Simulation summary

[r2SCAN+U with independent particles and r2SCAN+U's gap, at 589 nm] perovskite rubidium manganese fluoride in Pm-3m, using the r2SCAN+U-optimized structure: refractive index = 1.55, birefringence = 0.000; vs observed: refractive index = 1.483 (powder, at 589 nm, grain immersion)